At the HSE06 level, Cd3Hg4SSe6 (Cm) shows a computed energy gap of 0.52 eV. According to HSE06, Hf₃Si₄Ta₄Ti (No. 38) has a computed energy gap of 0.00 eV. According to HSE06, SeTeZr (No. 156) has a computed energy gap of 0.00 eV. At the HSE06 level, LaSF (P4/nmm) shows a computed energy gap of 2.20 eV. Measurements on it find an optical gap of 2.8 eV (at an unstated temperature). At the DD-r²SCANH level, LaNbO₆Sr₂ (No. 12) (on the lattice of Ba2LaNbO6) shows a computed energy gap of 5.34 eV. At the SCAN level, CuGaMg₄ (No. 97) (at 4 GPa) shows a computed energy gap of 0.00 eV. According to HSE06, CoH₆LiNa₂ (No. 164) has a computed energy gap of 4.23 eV. According to SCAN0, Ag2GeTe3 (Cmc21) (-3% biaxial strain in the (100) plane) has a computed energy gap of 1.48 eV. In the lab, unstrained Ag2GeTe3 (phase not stated) shows a band gap of 0.25 eV (electrical). According to HSE06, a sheet of WMoS3Se (-2% uniaxial strain in its plane, at right angles to a shortest lattice vector) has a computed energy gap of 2.23 eV. According to DD-r²SCANH, HgS₂TeZn₂ (No. 119) (at 1.5 GPa) has a computed energy gap of 1.36 eV. According to HSE06, TiPt3Li2 (Cmmm) has a computed energy gap of 0.00 eV. According to r²SCAN+rVV10, Ga4Al3N7 (R3m) has a computed energy gap of 2.32 eV. According to MS-PBEl, F₆NiRu (No. 148) has a computed energy gap of 0.00 eV. At the HSE03 level, HfNbSe4 (P-3m1) shows a computed energy gap of 0.00 eV. At the HSEsol level, wurtzite zinc telluride shows a computed energy gap of 2.06 eV. In the lab, ZnTe (P63mc) shows a band gap of 2.3 eV (nanostructure, micro-photoluminescence of single nanowires at room temperature). At the r2SCAN level, Ag₂SnTe₄Ti (No. 42) shows a computed energy gap of 0.36 eV.